{"formula": "rhombohedral Ga4AlIn3Sb8", "sg": "R3m, no. 160", "xc": "MACE-MPA-0 (machine-learned potential)", "shear modulus (Hill average) [GPa]": 21.82, "Young's modulus (Hill average) [GPa]": 56.51, "elastic constant C11 [GPa]": 80.71, "elastic constant C12 [GPa]": 30.86, "elastic constant C13 [GPa]": 25.53, "elastic constant C33 [GPa]": 87.67}
{"formula": "trigonal SiS2", "sg": "P3121, no. 152", "xc": "PBEsol", "remark": "without LO-TO splitting", "top optical phonon [cm⁻¹]": 534, "observed": "SiS2 (bulk chain structure of edge-sharing tetrahedra, Ibam): highest zone-centre phonon 630 cm⁻¹ (Raman)"}
{"formula": "cubic Sn5C3", "sg": "P-43m, no. 215", "xc": "LDA", "lowest optical phonon at the zone centre (negative if imaginary) [cm⁻¹]": 86.20}
{"formula": "VN", "sg": "P63mc", "xc": "PW91", "volume [Å³ per atom]": 10.8, "observed": "VN (Fm-3m): volume 8.82 Å³/atom (293 K, diffraction)"}
{"formula": "MnPtPdNi", "sg": "Pmmm", "case": "+5.4% shear strain between [001] and [100]", "xc": "LDA", "density of states within about 0.2 eV of the Fermi level [states/eV per atom]": 1.033, "mean Fermi velocity [10⁵ m/s]": 2.963, "spin polarisation near the Fermi level [%]": 18.36, "largest spin moment on one atom [μB]": 3.233, "energy relative to the unstrained cell [meV/atom]": 15.35, "shear stress [GPa]": 7.192}
{"formula": "Sn6SSe2Te3", "sg": "C2/m", "xc": "HSE06", "remark": "doubtful: the step to a band edge, which was taken from another method's bands, may not hold here", "theoretical band gap [eV]": 0.00}
{"formula": "A15 Nb3Al", "case": "uniaxial strain ε = +1% along [110]", "xc": "PBE", "remark": "doubtful: the cells may differ in a second way, such as a distortion that only some of them made, so their differences needn't come from the stated change", "density [g/cm³]": 7.250, "mean distance to the nearest neighbour [Å]": 2.665, "shortest distance from Nb to its first shell of neighbours [Å]": 2.591, "longest distance from Nb to its first shell of neighbours [Å]": 3.246, "mean transverse strain [%]": -0.492, "observed": "unstrained Nb3Al (A15, Pm-3n): density 7.3 g/cm³"}
{"formula": "tetragonal Cs6CdZnBr10", "sg": "I-42m, no. 121", "case": "+3% biaxial strain parallel to (001)", "xc": "PBE", "lattice constant a [Å]": 10.19, "lattice constant c [Å]": 15.33, "density [g/cm³]": 3.705, "mean distance to the nearest neighbour [Å]": 3.047, "shortest distance from Br to its first shell of neighbours [Å]": 2.441, "longest distance from Br to its first shell of neighbours [Å]": 4.618}
{"formula": "hexagonal YC2", "sg": "P6/mmm, no. 191", "xc": "PBEsol", "bulk modulus [GPa]": 215}
{"formula": "MnFe5", "sg": "P2/m", "case": "-1% biaxial strain in the (010) plane", "xc": "PET-OMat-S (machine-learned potential)", "volume [Å³ per atom]": 11.1}
{"formula": "tetragonal HfTaC2", "sg": "P4/mmm, no. 123", "xc": "SevenNet-l3i5 (machine-learned potential)", "volume [Å³ per atom]": 11.8}
{"formula": "HfZr", "sg": "P-6m2", "xc": "PBE", "remark": "doubtful: it includes the strain energy of another functional's geometry", "energy relative to the CuPt type structure [meV/atom]": -62.96}
{"formula": "rhombohedral Nb3N2", "sg": "R-3m, no. 166", "xc": "SevenNet-l3i5 (machine-learned potential)", "bulk modulus [GPa]": 194}
{"formula": "tetragonal TaVSe5", "sg": "I4mm, no. 107", "xc": "r2SCAN", "net moment [μB per atom]": 0.12}
{"formula": "MgCd3Zn3O7", "sg": "Cm", "case": "-1.6% uniaxial strain along [001]", "xc": "MACE-MPA-0 (machine-learned potential)", "volume [Å³ per atom]": 14.0}
{"formula": "rhombohedral MoSeTe", "sg": "R3m, no. 160", "case": "+6.75% shear deformation between [1-100] and [11-20]", "xc": "vdW-DF2", "energy relative to the unstrained cell [meV/atom]": 15.04, "shear stress [GPa]": 2.639}
{"formula": "VNiSi", "sg": "F-43m", "xc": "PET-OMat-S (machine-learned potential)", "longitudinal speed of sound in a polycrystal [km/s]": 6.751, "transverse speed of sound in a polycrystal [km/s]": 3.600, "elastic Debye temperature [K]": 501.3}
{"formula": "hexagonal VTaSe4", "sg": "P-6m2, no. 187", "case": "in the ferromagnetic phase", "xc": "vdW-DF-cx", "density of states within about 0.4 eV of the Fermi level [states/eV per atom]": 0.556, "spin polarisation near the Fermi level [%]": -9.26, "largest spin moment on one atom [μB]": 0.880}
{"formula": "rhombohedral CdPbSSe", "sg": "R3m, no. 160", "case": "+1.6% biaxial strain parallel to (0001)", "xc": "PBE", "volume [Å³ per atom]": 25.5}
{"formula": "W3MoS2Se6", "sg": "P3m1", "case": "+2.4% uniaxial strain along [11-20]", "xc": "r2SCAN+rVV10", "hole mass (harmonic mean over directions) [m_e]": 0.851}
{"formula": "tetragonal CoNiSnSi", "sg": "P4mm, no. 99", "xc": "LDA", "lattice constant a [Å]": 3.206, "lattice constant c [Å]": 5.137, "density [g/cm³]": 8.317, "mean distance to the nearest neighbour [Å]": 2.332, "shortest distance from Sn to its first shell of neighbours [Å]": 2.511, "longest distance from Sn to its first shell of neighbours [Å]": 3.206}
{"formula": "trigonal Au2CuIn", "sg": "P3m1, no. 156", "xc": "PBEsol", "energy of formation [eV per atom]": 0.06}
{"formula": "trigonal Cu2CdSiO4", "sg": "P-3m1, no. 164", "xc": "SevenNet-l3i5 (machine-learned potential)", "energy of formation [eV per atom]": -0.84}
{"formula": "trigonal InAlPSb", "sg": "P3m1, no. 156", "xc": "PET-MAD-S 1.6 (machine-learned potential)", "energy of formation [eV per atom]": -0.33}
{"formula": "YScN2", "sg": "P4/mmm", "xc": "PET-MAD-S 1.6 (machine-learned potential)", "volume [Å³ per atom]": 13.1}
{"formula": "monoclinic Mg2C2O3Te3", "sg": "C2, no. 5", "xc": "PBE", "lowest optical phonon at the zone centre (negative if imaginary) [cm⁻¹]": 11.42}
{"formula": "tetragonal ordered SnS0.8Se0.2", "sg": "I4/mmm, no. 139", "xc": "HSE06", "remark": "doubtful: the step to a band edge, which was taken from another method's bands, may not hold here", "theoretical band gap [eV]": 0.00, "observed": "SnS0.8Se0.2 (alloy, orthorhombic, Pnma): smallest direct gap 1.2 eV (film, UV-Vis transmission)"}
{"formula": "SbBN2", "sg": "P-3m1", "xc": "SCAN", "remark": "doubtful: it includes the strain energy of another functional's geometry", "energy of formation [eV per atom]": 0.40}
{"formula": "monoclinic NaAgIn2S4", "sg": "C2/m, no. 12", "case": "external pressure of 3 GPa", "xc": "MS2", "theoretical smallest direct gap [eV]": 1.597}
{"formula": "CoPd", "sg": "Pm-3m", "xc": "revPBE", "remark": "doubtful: it includes the strain energy of another functional's geometry", "energy relative to the P-6m2 structure [meV/atom]": 86.01}
{"formula": "monoclinic Sc2GeSiO7", "sg": "Cm, no. 8", "xc": "PBE", "theoretical smallest direct gap [eV]": 4.482}
{"formula": "SnSiO4", "sg": "I-4", "xc": "PBE", "volume [Å³ per atom]": 18.3}